Calculated properties

r2SCAN+rVV10 gives GaS (gallium(II) sulfide) (R-3m) (-1.2% biaxial strain in the (0001) plane) (remark: without LO-TO splitting) a highest phonon wavenumber at q = 0 (without LO–TO splitting) of 374 cm^-1. In the lab, GaS (3R rhombohedral R-3m) shows a highest zone-centre phonon of 362 cm⁻¹ (film, Raman).
GGA-PBEsol predicts that Sn2Si5Ge7 (Imm2) (Imm2 order with 29% unlike pairs) (remark: without LO-TO splitting) has a highest phonon wavenumber at q = 0 (without LO–TO splitting) of 389 cm^-1.
MACE-MPA-0 (machine-learned potential) gives B1 sodium fluoride (-1% uniaxial strain along [110]) (remark: without LO-TO splitting) a highest phonon wavenumber at q = 0 (without LO–TO splitting) of 211 cm^-1. Measurements on unstrained NaF (Fm-3m) find a highest zone-centre phonon of 250.5 cm⁻¹.
GGA-PBE predicts that rhombohedral cesium germanium chloride (R3m) (+1.5% uniaxial strain along [1-100], other dimensions held) (remark: without LO-TO splitting) has a highest phonon wavenumber at q = 0 (without LO–TO splitting) of 231 cm^-1. Measurements on unstrained CsGeCl3 (R3m) find a highest zone-centre phonon of 237 cm⁻¹ (powder, unpolarised Raman).
GGA-PBE predicts that GaAl2Sb3 (I-4m2) (+1% uniaxial strain along [001]) (remark: without LO-TO splitting) has a highest phonon wavenumber at q = 0 (without LO–TO splitting) of 326 cm^-1.
GGA-PBEsol gives InAlO3 (P63/mmc) (on the lattice of InGaO3) (remark: without LO-TO splitting) a highest phonon wavenumber at q = 0 (without LO–TO splitting) of 703 cm^-1.
PET-OMat-S (machine-learned potential) predicts that Mn2SeTe (P-4m2) (on the lattice of Cd2SeTe) (remark: without LO-TO splitting) has a highest phonon wavenumber at q = 0 (without LO–TO splitting) of 161 cm^-1.
MACE-MPA-0 (machine-learned potential) gives TiCu (P-6m2) (-2.4% biaxial strain in the (0001) plane) (remark: without LO-TO splitting) a highest phonon wavenumber at q = 0 (without LO–TO splitting) of 229 cm^-1.
GGA-PBEsol predicts that hexagonal close-packed rhenium (remark: without LO-TO splitting) has a highest phonon wavenumber at q = 0 (without LO–TO splitting) of 118 cm^-1.
PBE+D3(BJ) predicts that CuSnO2 (P4mm) (remark: without LO-TO splitting) has a highest phonon wavenumber at q = 0 (without LO–TO splitting) of 530 cm^-1.
GFN1-xTB (tight binding) gives Ge2Si (C2/m) (at 2 GPa) (remark: without LO-TO splitting) a highest phonon wavenumber at q = 0 (without LO–TO splitting) of 406 cm^-1.
GGA-PBE gives SrMg2As2 (P-3m1) (remark: without LO-TO splitting) a highest phonon wavenumber at q = 0 (without LO–TO splitting) of 262 cm^-1.
GGA-PBE gives marcasite-type RuAs2 (Pnnm) (+1% biaxial strain in the (001) plane) (remark: without LO-TO splitting) a highest phonon wavenumber at q = 0 (without LO–TO splitting) of 284 cm^-1.
MACE-MPA-0+D3(BJ) (machine-learned potential) gives cubic Ag2O (Pn-3m) (remark: without LO-TO splitting) a highest phonon wavenumber at q = 0 (without LO–TO splitting) of 518 cm^-1. Measurements on Ag2O (Pn-3m) find a highest zone-centre phonon of 540 cm⁻¹ (powder, 300 K, far-infrared absorption).
GGA-PBE predicts that Ta2Si (I4/mcm) (remark: without LO-TO splitting) has a highest phonon wavenumber at q = 0 (without LO–TO splitting) of 422 cm^-1.
LDA predicts that SiP2O7 (silicon pyrophosphate) (P63/m) (+3% biaxial strain in the (0001) plane) (remark: without LO-TO splitting) has a highest phonon wavenumber at q = 0 (without LO–TO splitting) of 1279 cm^-1. Experimentally, unstrained SiP2O7 (cubic, Pa-3) has a highest zone-centre phonon of 1234 cm⁻¹ (polycrystal, Ag mode, Raman spectroscopy).
r²SCAN predicts that AlB2-type hafnium diboride (+0.8% uniaxial strain along [0001]) (remark: without LO-TO splitting) has a highest phonon wavenumber at q = 0 (without LO–TO splitting) of 828 cm^-1.
GGA-PBE predicts that PbHgSeTe (Pmm2) (remark: without LO-TO splitting) has a highest phonon wavenumber at q = 0 (without LO–TO splitting) of 127 cm^-1.
revPBE predicts that BeZnSe2 (P3m1) (+4.5% shear strain between [0001] and [11-20]) (remark: doubtful: the cell isn't fully relaxed; without LO-TO splitting) has a highest phonon wavenumber at q = 0 (without LO–TO splitting) of 728 cm^-1.
PET-OMat-S (machine-learned potential) predicts that Au4N3Cl3 (C2) (remark: without LO-TO splitting) has a highest phonon wavenumber at q = 0 (without LO–TO splitting) of 618 cm^-1.
SevenNet-0 (machine-learned potential) predicts that CoNiCu (P3m1) (remark: without LO-TO splitting) has a highest phonon wavenumber at q = 0 (without LO–TO splitting) of 225 cm^-1.
MACE-MPA-0+D3(BJ) (machine-learned potential) predicts that HgZnSe2 (P63mc) (remark: without LO-TO splitting) has a highest phonon wavenumber at q = 0 (without LO–TO splitting) of 222 cm^-1.
PET-OMat-S (machine-learned potential) predicts that Zr5TiN6 (C2/m) (remark: without LO-TO splitting) has a highest phonon wavenumber at q = 0 (without LO–TO splitting) of 515 cm^-1.
PBE+U predicts that CsLiCrO4 (cesium lithium chromate) (F-43m) (remark: without LO-TO splitting) has a highest phonon wavenumber at q = 0 (without LO–TO splitting) of 899 cm^-1.